| Formula | Space group | Case | Theory | Remark | Result | experimental value |
|---|---|---|---|---|---|---|
| rhombohedral bismuth telluride | - | -3.6% axial strain in the [1-100] direction | rVV10 | without LO-TO splitting | highest Γ-point phonon frequency 136 cm-1 | unstrained Bi2Te3 (R-3m): highest zone-centre phonon = 137.6 cm⁻¹ (4 K, Raman scattering) |
| Nb2FePb3O9 | P-3m1 | - | r2SCAN meta-GGA | - | mean density of states in a window of roughly ±0.4 eV centred on E_F 0.172 states/eV per atom; spin polarization ratio near the Fermi energy -85.60 %; max. atomic spin moment m_s 3.770 Bohr magnetons | - |
| GaIrRuV | F-43m | under 1.5 GPa | r²SCAN+rVV10 | - | V/N 13.5 Å³ per atom | - |
| Pt2Ti | I4/mmm | - | r2SCAN meta-GGA | - | mass density 15.57 g/cm3; average distance from each atom to its closest neighbor 2.684 Å; unit-cell edge length a 3.279 Å; c lattice constant 8.690 Å; mean distance d_avg of the 10 nearest atoms from the Ti site 2.746 Å | - |
| TaTiMo3 | I4mm | - | DFT (PBEsol) | - | electron-phonon resistivity at 300 K 9.2 micro-ohm cm | - |
| MgSrO2 | P4/nmm | - | HSE06 hybrid DFT | - | calculated E_g^dir 4.965 eV | - |
| CuAu-ordered copper indium sulfide | - | - | DFT (PBEsol) | - | ΔE_f -0.52 eV atom⁻¹ | CuInS2 (I-42d): formation enthalpy = -222 kJ/mol, or -0.574 eV per atom (give or take 0.034, from 902 to 1,110 K, by Knudsen-cell mass spectrometry) |
| Sc4PAsSb2 | P2/m | - | PET-OMat-S (machine-learned potential) | - | ΔE_f -1.16 eV atom⁻¹ | - |
| SnAl2CaO6 | R3 | - | r²SCAN0+SOC | - | calculated energy band gap 5.43 eV | - |
| Zn2Al | Cmmm | on the lattice of Ag2Al | HSE06 hybrid DFT | - | mean density of states in a window of roughly ±0.2 eV centred on E_F 0.281 states/eV per atom | - |
| K2VCl3F | Immm | - | r2SCAN meta-GGA | not the ground state | orientationally averaged effective hole mass (harmonic average) 2.369 mₑ; max. atomic spin moment m_s 2.375 Bohr magnetons | - |
| AgIrZn2 | I-4m2 | - | DFT (PBEsol) | - | ⟨ρλ⟩ (orientational average) 10.26 10⁻¹⁶ Ω m²; basal-plane resistivity scaling figure of merit (ρ_0λ) 12.14 10⁻¹⁶ Ω m²; ρ_0 × λ (∥ c) 7.838 10⁻¹⁶ Ω m²; isotropic Poisson ratio (VRH) 0.436 | - |